Within DFT-r2SCAN, Bi2GeO5 (space group No. 36) (biaxially strained by -1% in the (100) plane) is found to have a lattice constant a of 15.85 Å, a lattice constant b of 5.466 Å, a lattice constant c of 5.346 Å, a density of 8.182 g/cm³, a mean distance to the nearest neighbour of 1.964 Å and a shortest distance from O to its first shell of neighbours of 1.734 Å. Experimentally, Bi2GeO5 (Cmc21) has a = 15.667, b = 5.493, c = 5.376 Å (diffraction, on the paper's own axes).
NiVO4 (space group Imma) was studied in DFT-r2SCAN, where its lattice constant a equals 5.701 Å, its lattice constant b equals 6.120 Å, its lattice constant c equals 6.708 Å, its density equals 4.928 g/cm³, its mean distance to the nearest neighbour equals 1.784 Å and its shortest distance from Ni to its first shell of neighbours equals 1.869 Å.
Ba2UMnS6 (space group No. 225) was studied in DFT-PBEsol, where its lattice constant a equals 9.832 Å, its density equals 5.311 g/cm³, its mean distance to the nearest neighbour equals 2.626 Å, its shortest distance from U to its first shell of neighbours equals 2.517 Å and its longest distance from U to its first shell of neighbours equals 2.517 Å.
PtZr3S6Se2 (space group R-3m) (-0.8% uniaxial strain along [0001]) was studied in DFT-HSE06, where its lattice constant a equals 7.511 Å, its lattice constant c equals 17.10 Å, its density equals 4.883 g/cm³, its mean distance to the nearest neighbour equals 2.501 Å, its shortest distance from Se to its first shell of neighbours equals 2.680 Å and its longest distance from Se to its first shell of neighbours equals 2.680 Å.
palladium silicide (Pd2Si) (space group No. 194) (pressurized to 20 GPa) was studied in DFT-r2SCAN, where its lattice constant a equals 4.095 Å, its lattice constant c equals 5.354 Å, its density equals 10.29 g/cm³, its mean distance to the nearest neighbour equals 2.468 Å, its shortest distance from Pd to its first shell of neighbours equals 2.364 Å and its longest distance from Pd to its first shell of neighbours equals 2.717 Å. In the lab, Pd2Si (hexagonal) at ambient pressure shows a density of 9.462 g/cm³ (large cell with 96 formula units, X-ray density).
Within DFT-PBEsol, inverse Heusler Fe2CoGe is found to have a lattice constant a of 5.632 Å, a density of 9.042 g/cm³, a mean distance to the nearest neighbour of 2.439 Å, a shortest distance from Co to its first shell of neighbours of 2.439 Å and a longest distance from Co to its first shell of neighbours of 2.439 Å. Experimentally, it has a = 5.78 Å (polycrystal, 295 K, X-ray diffraction).
SnPtS3Te (space group No. 156) ([11-20] axis strained uniaxially by -0.8%) was studied in r2SCAN+rVV10, where its lattice constant a equals 3.689 Å, its lattice constant c equals 11.74 Å, its density equals 6.488 g/cm³, its mean distance to the nearest neighbour equals 2.549 Å, its shortest distance from Pt to its first shell of neighbours equals 2.418 Å and its longest distance from Pt to its first shell of neighbours equals 2.430 Å.
Within DFT-r2SCAN, Pb2TiBiSe6 (space group No. 148) (biaxially strained by -2% in the (0001) plane) is found to have a lattice constant a of 7.178 Å, a lattice constant c of 18.88 Å, a density of 6.771 g/cm³, a mean distance to the nearest neighbour of 2.680 Å, a shortest distance from Ti to its first shell of neighbours of 2.561 Å and a longest distance from Ti to its first shell of neighbours of 2.561 Å.
Within DFT-r2SCAN, Al8P7As (space group No. 42) is found to have a lattice constant a of 7.775 Å, a lattice constant b of 15.55 Å, a lattice constant c of 10.99 Å, a density of 2.537 g/cm³ and a mean distance to the nearest neighbour of 2.372 Å.
Within DFT-r2SCAN, C40 chromium disilicide (space group No. 180) is found to have a lattice constant a of 4.366 Å, a lattice constant c of 6.316 Å, a density of 5.167 g/cm³, a mean distance to the nearest neighbour of 2.453 Å, a shortest distance from Cr to its first shell of neighbours of 2.455 Å and a longest distance from Cr to its first shell of neighbours of 2.525 Å. In the lab, CrSi2 (P6222) shows a = 4.42 Å (γ hP9) and a density of 4.98 g/cm³ (300 K).
Within DFT-r2SCAN, Sc4CSeS2 (space group No. 2) (biaxially strained by -1.2% in the (001) plane) is found to have a lattice constant a of 7.094 Å, a lattice constant b of 7.178 Å, a lattice constant c of 7.335 Å, a density of 4.124 g/cm³, a mean distance to the nearest neighbour of 2.445 Å and a shortest distance from C to its first shell of neighbours of 2.301 Å.
Ni5Cu7 (space group No. 156) (biaxially strained by -1.2% in the (0001) plane) was studied in DFT-PBEsol, where its lattice constant a equals 2.453 Å, its lattice constant c equals 24.70 Å, its density equals 9.522 g/cm³, its mean distance to the nearest neighbour equals 2.451 Å, its shortest distance from Ni to its first shell of neighbours equals 2.441 Å and its longest distance from Ni to its first shell of neighbours equals 2.500 Å.
Within DFT-r2SCAN, TiAl3-type Pd3In (biaxially strained by -1% in the (001) plane) is found to have a lattice constant a of 4.085 Å, a lattice constant c of 7.663 Å, a density of 11.27 g/cm³, a mean distance to the nearest neighbour of 2.800 Å, a shortest distance from Pd to its first shell of neighbours of 2.800 Å and a longest distance from Pd to its first shell of neighbours of 2.889 Å. Measurements on unstrained Pd3In (I4/mmm) find a = 4.1, c = 7.476 Å.
Within DFT-HSE06, MgZrTe2 (space group No. 194) is found to have a lattice constant a of 4.039 Å, a lattice constant c of 14.11 Å, a density of 6.179 g/cm³, a mean distance to the nearest neighbour of 2.915 Å, a shortest distance from Zr to its first shell of neighbours of 2.941 Å and a longest distance from Zr to its first shell of neighbours of 2.941 Å.
Within DFT-r2SCAN, SrIrGe3 (space group No. 107) is found to have a lattice constant a of 4.480 Å, a lattice constant c of 10.11 Å, a density of 8.148 g/cm³, a mean distance to the nearest neighbour of 2.609 Å, a shortest distance from Sr to its first shell of neighbours of 3.290 Å and a longest distance from Sr to its first shell of neighbours of 3.539 Å.
Within DFT-r2SCAN, Mg3Al2SiO8 (space group No. 8) (biaxially strained by -0.5% in the (010) plane) is found to have a lattice constant a of 16.54 Å, a lattice constant b of 3.026 Å, a lattice constant c of 5.518 Å, a density of 3.418 g/cm³, a mean distance to the nearest neighbour of 1.837 Å and a shortest distance from Mg to its first shell of neighbours of 1.874 Å.
Within DFT-r2SCAN, CoRh3Cu4Al8 (space group No. 44) (biaxially strained by +1.5% in the (001) plane) is found to have a lattice constant a of 5.128 Å, a lattice constant b of 8.137 Å, a lattice constant c of 10.14 Å, a density of 6.578 g/cm³, a mean distance to the nearest neighbour of 2.515 Å and a shortest distance from Cu to its first shell of neighbours of 2.514 Å.
Sc8Si4TeSe3 (space group No. 166) was studied in DFT-r2SCAN, where its lattice constant a equals 7.779 Å, its lattice constant c equals 19.51 Å, its density equals 4.075 g/cm³ and its mean distance to the nearest neighbour equals 2.722 Å.
TiSnPtS6 (space group No. 156) (biaxially strained by -1.6% in the (0001) plane) was studied in r2SCAN+rVV10, where its lattice constant a equals 3.490 Å, its lattice constant c equals 17.21 Å, its density equals 5.067 g/cm³, its mean distance to the nearest neighbour equals 2.448 Å, its shortest distance from S to its first shell of neighbours equals 2.377 Å and its longest distance from S to its first shell of neighbours equals 2.527 Å.
Within DFT-PBEsol, potassium hexabromoplatinate(IV) (K2PtBr6) (space group No. 128) (biaxially strained by +0.75% in the (001) plane) is found to have a lattice constant a of 7.102 Å, a lattice constant c of 10.66 Å, a density of 4.651 g/cm³, a mean distance to the nearest neighbour of 2.679 Å, a shortest distance from Br to its first shell of neighbours of 2.473 Å and a longest distance from Br to its first shell of neighbours of 2.475 Å. Experiment gives unstrained K2PtBr6 (Fm-3m) a density of 4.54 g/cm³.
ThBi (space group No. 166) ([0001] axis strained uniaxially by -2%) was studied in DFT-PBEsol, where its lattice constant a equals 3.665 Å, its lattice constant c equals 15.44 Å, its density equals 12.23 g/cm³, its mean distance to the nearest neighbour equals 3.331 Å, its shortest distance from Bi to its first shell of neighbours equals 3.331 Å and its longest distance from Bi to its first shell of neighbours equals 3.665 Å.
Within DFT-r2SCAN, A15 trimolybdenum silicide is found to have a lattice constant a of 4.885 Å, a density of 9.001 g/cm³ and a mean distance to the nearest neighbour of 2.515 Å. Experiment gives it a = 4.89 Å and a density of 8.9 g/cm³ (A15).
CuNi2AuIn2 (space group No. 65) ([001] axis strained uniaxially by -3%) was studied in DFT-r2SCAN, where its lattice constant a equals 5.800 Å, its lattice constant b equals 8.338 Å, its lattice constant c equals 4.250 Å, its density equals 9.817 g/cm³, its mean distance to the nearest neighbour equals 2.553 Å and its shortest distance from Au to its first shell of neighbours equals 2.539 Å.
Within DFT-r2SCAN, YCuAl4Ge2 (space group No. 166) is found to have a lattice constant a of 4.121 Å, a lattice constant c of 30.58 Å, a density of 4.492 g/cm³ and a mean distance to the nearest neighbour of 2.540 Å.